Computed values

Compound & Symmetry & Case & observed & Method & Remark & Result \\
\hline
trigonal Ca1 F6 V1 Zn1 & P312 & - & - & r²SCAN & without LO-TO splitting & top optical phonon 452 cm⁻¹ \\
monoclinic Cu2 Ge1 Mg1 Se1 Te3 & Cm & - & - & r²SCAN & - & hole mass (harmonic mean over directions) 0.301 m_e \\
tetragonal Fe3 Si2 W1 & P4/mmm & +1.5% uniaxial strain parallel to [100] & - & GGA-PBEsol & without LO-TO splitting & top optical phonon 453 cm⁻¹ \\
Ca2Y2AgAuTe6 & Amm2 & -2% biaxial strain in the (001) plane & - & r²SCAN & - & energy relative to the unstrained cell 5.804 meV/atom; mean in-plane stress, positive in tension -1.610 GPa \\
B2 ScCu & Pm$\bar{3}$m & - & - & LDA & - & density of states within about 0.2 eV of the Fermi level 0.655 states/eV per atom; mean Fermi velocity 4.956 10⁵ m/s \\
cubic palladium silicide & Fm$\bar{3}$m & - & - & rev-vdW-DF2 & - & lowest optical phonon at the zone centre (negative if imaginary) 185.5 cm⁻¹ \\
CaInCl3 & Cmcm & - & - & GGA-PBEsol & - & volume 27.3 Å³ per atom \\
orthorhombic ordered AlAs$_{0.75}$Sb$_{0.25}$ & Pmm2 & at p = 1.5 GPa & - & TASK & - & theoretical band gap 1.71 eV \\
MgCd4TeS4 & Imm2 & - & - & GGA-PBEsol & - & volume 26.0 Å³ per atom \\
In4GaP4As & I-4m2 & - & - & r2SCAN+D3(BJ)-ATM & - & energy of formation -0.37 eV per atom \\
monoclinic Cu1 Ga1 Hg2 S2 Te2 & C2 & - & - & LAK & doubtful: it includes the strain energy of another functional's geometry & energy of formation -0.27 eV per atom \\
monoclinic Cu3 O2 Tl1 & P2 & - & - & PET-MAD-S 1.6 (machine-learned potential) & - & lowest optical phonon at the zone centre (negative if imaginary) 23.96 cm⁻¹ \\
tetragonal Ba2 Na1 O1 Sb1 & P4/mmm & - & - & GGA-PBEsol & - & elastic constant C44 33.79 GPa; Poisson's ratio (Hill average) 0.222; longitudinal speed of sound in a polycrystal 3.976 km/s; transverse speed of sound in a polycrystal 2.376 km/s; elastic Debye temperature 258.8 K \\
hexagonal Ca1 Ge1 Rh3 Si1 & P$\bar{6}$m2 & - & - & PET-OMAD-S (machine-learned potential) & - & elastic constant C44 85.10 GPa; Poisson's ratio (Hill average) 0.275; longitudinal speed of sound in a polycrystal 5.804 km/s; transverse speed of sound in a polycrystal 3.231 km/s; elastic Debye temperature 422.5 K \\
tetragonal F2 Mn1 O2 Sr2 & I4/mmm & - & - & GGA-PBEsol & not the ground state & elastic Debye temperature 455.8 K \\
MgZnO2 & R3m & - & - & MACE-MPA-0+D3(BJ) (machine-learned potential) & - & volume 12.0 Å³ per atom \\
AgCu2AuSn2 & I4mm & +1.8% shear strain between [110] and [001] & - & PET-OMat-S (machine-learned potential) & doubtful: the result may have an error that comes from the set-up or the analysis & lowest optical phonon at the zone centre (negative if imaginary) 46.71 cm⁻¹ \\
Mg4TeS3 & P-43m & - & - & GGA-PBEsol & - & static permittivity 7.2 \\
rhombohedral Ca1 N2 Sn2 & R$\bar{3}$m & - & - & PBEsol on HSE06 bands with spin–orbit coupling & - & electron mobility at 300 K (mean over directions) 34.49 cm²/(V s); electron mobility at 300 K (in the basal plane) 45.86 cm²/(V s); electron mobility at 300 K (along c) 11.75 cm²/(V s); hole mobility at 300 K (mean over directions) 37.49 cm²/(V s); hole mobility at 300 K (in the basal plane) 12.12 cm²/(V s); hole mobility at 300 K (along c) 88.23 cm²/(V s) \\
hexagonal Ge1 Pd1 Ta1 & P6$_3$mc & - & - & HSE & doubtful: it includes the strain energy of another functional's geometry & energy of formation -0.40 eV per atom \\
orthorhombic Au1 W1 & Cmme & in the unit cell of NbAu & - & GGA-PBEsol & without LO-TO splitting & top optical phonon 162 cm⁻¹ \\
tetragonal Ag1 Ga2 Na1 Te4 & I$\bar{4}$ & -2.25% isotropic strain within the (001) plane & - & GGA-PBEsol & - & lowest optical phonon at the zone centre (negative if imaginary) 17.84 cm⁻¹ \\
tetragonal Au1 Sc1 Te2 & I$\bar{4}$2d & - & - & r²SCAN & - & density 6.237 g/cm³; mean distance to the nearest neighbour 2.771 Å; lattice constant a 6.354 Å; lattice constant c 13.11 Å; mean distance from the Sc site to its 4 nearest neighbours 2.802 Å \\
triclinic Br1 Ca1 I2 K1 & P1 & +1% isotropic strain within the (001) plane & - & r²SCAN & - & volume 42.7 Å³ per atom \\
ilmenite-type MgGeO3 & R-3 & -3% uniaxial strain along [0001] & unstrained MgGeO3 (R-3): highest zone-centre phonon 722 cm⁻¹ (powder, Raman and infrared spectroscopy) & GGA-PBEsol & without LO-TO splitting & top optical phonon 705 cm⁻¹ \\
tetragonal Au1 Ga1 Se2 & I$\bar{4}$2m & - & - & SevenNet-l3i5 (machine-learned potential) & - & shear modulus (Hill average) 6.62 GPa; Young's modulus (Hill average) 17.86 GPa; elastic constant C11 39.66 GPa; elastic constant C12 28.62 GPa; elastic constant C13 9.52 GPa; elastic constant C33 21.60 GPa \\
orthorhombic ordered Zn$_{0.5}$Cd$_{0.5}$Se$_{0.25}$Te$_{0.75}$ & Amm2 & - & - & PET-MAD-S 1.6 (machine-learned potential) & - & shear modulus (Hill average) 18.39 GPa; Young's modulus (Hill average) 48.44 GPa; Poisson's ratio (Hill average) 0.317; longitudinal speed of sound in a polycrystal 3.493 km/s; transverse speed of sound in a polycrystal 1.808 km/s; elastic Debye temperature 193.6 K \\
rhombohedral Cd1 La2 O6 Si1 & R$\bar{3}$ & in the unit cell of MgLa$_2$SiO$_6$ & - & SCAN0 & - & theoretical smallest direct gap 7.344 eV \\
monoclinic ordered Zr$_{1.5}$Ti$_{0.5}$N$_2$O & Cm & - & - & MS-B86bl & doubtful: it includes the strain energy of another functional's geometry & energy of formation -1.95 eV per atom \\
Fe3Ag3O4 & R-3m & - & - & PBEsol+DMFT & not the ground state & largest lasting moment of a d shell in the paramagnet 3.621 μB; largest instantaneous moment of a d shell 3.678 μB \\
tetragonal Ag1 Bi1 Sc2 Se2 & I$\bar{4}$m2 & - & - & r²SCAN & - & highest zone-centre vibration of the computed cell 273.6 cm⁻¹ \\
In5Al3P8 & R3m & - & - & optB88-vdW & - & mean electron mass 0.10 electron masses \\